Computed values

| formula | space group | system | experiment | method | remark | volume [Å³ per atom] |
|---|---|---|---|---|---|---|
| V₅Pd | C2/m, No. 12 | (001)-plane biaxial strain: -2.25% | - | DFT-r2SCAN | - | 13.1 |
| TaNbAsBi | Cm, No. 8 | - | - | DFT-PBEsol | - | 19.7 |
| C18H4Cl4As4S4 | P-1 | +3% uniaxial strain along [001] | - | rVV10 | - | 15.9 |
| Ni7Pt2 | P-62m | - | - | DFT-HSE06 | doubtful: the cell isn't fully relaxed | 13.0 |
| Mg₃SeTe₂ | I4̄m2, No. 119 | - | - | DFT (LDA) | - | 30.2 |
| CdHg3STe3 | Amm2 | -1% biaxial strain in the (001) plane | - | MACE-MPA-0 (machine-learned potential) | - | 34.0 |
| Sc₃Zr₂Co₂ | C2/m, No. 12 | - | - | DFT-r2SCAN | - | 19.5 |
| boron carbide (B₁₃C₂) | - | - | - | SCAN+rVV10 | - | 7.4 |
| Zn2TiO4 | P4322 | -1.5% biaxial strain in the (001) plane | unstrained Zn2TiO4 (P4322): volume 10.81 Å³/atom (diffraction) | DFT-PBEsol | - | 10.6 |
| CH₈AsN₃O₄ | P2₁/c, No. 14 | at a pressure of 4 GPa | CH8AsN3O4 (P21/c) at ambient pressure: volume 9.58 Å³/atom (295 K, diffraction) | HSE06+D3 | - | 8.0 |
| Hg₂CdTe₃ | P3̄m1, No. 164 | - | - | LAK | - | 31.0 |
| InSnCu2 | P-3m1 | P-3m1 order with 50% unlike pairs | - | DFT-PBEsol | - | 18.2 |
| W₂MoSe₄Te₂ | P3m1, No. 156 | - | - | r2SCAN+D3(BJ) | - | 22.7 |
| ordered Mg₀.₄Hg₀.₄Zn₀.₂Te | R3m, No. 160 | - | - | DFT-PBEsol | - | 26.0 |
| BaRa₂Al₃Si₃H₃ | R3, No. 146 | - | - | PET-MAD-S 1.6 (machine-learned potential) | - | 22.6 |
| ordered Ge₀.₅Si₀.₅C | R3m, No. 160 | at a pressure of 4.5 GPa | - | GFN1-xTB (tight binding) | - | 12.2 |
| PtAuAg10 | Cm | +0.8% uniaxial strain along [010] | - | EAM (force field) | - | 16.8 |
| hcp In | P63/mmc | - | In (I4/mmm): volume 26.02 Å³/atom (diffraction) | DFT-r2SCAN | - | 26.5 |
| In₂Al₃As₃Bi₂ | Imm2, No. 44 | - | - | PET-MAD-S 1.6 (machine-learned potential) | - | 28.5 |
| Cd2Be3Te5 | I-4m2 | - | - | DFT-PBEsol | - | 26.6 |
| MgLu₃Rh₃Cu₂ | Amm2, No. 38 | (001)-plane biaxial strain: +0.8% | - | PET-OMat-S (machine-learned potential) | - | 18.3 |
| MgNiGaO₄ | Imma, No. 74 | (100)-plane biaxial strain: +1% | - | MACE-MPA-0 (machine-learned potential) | - | 10.4 |
| ZnV₂O₆ | C2, No. 5 | -3% [100] uniaxial strain | unstrained ZnV2O6 (C2): volume 11.07 Å³/atom (diffraction) | DFT-PBEsol | - | 12.3 |
| Mg2In3GaO8 | R-3m | - | - | r2SCAN0 | - | 12.0 |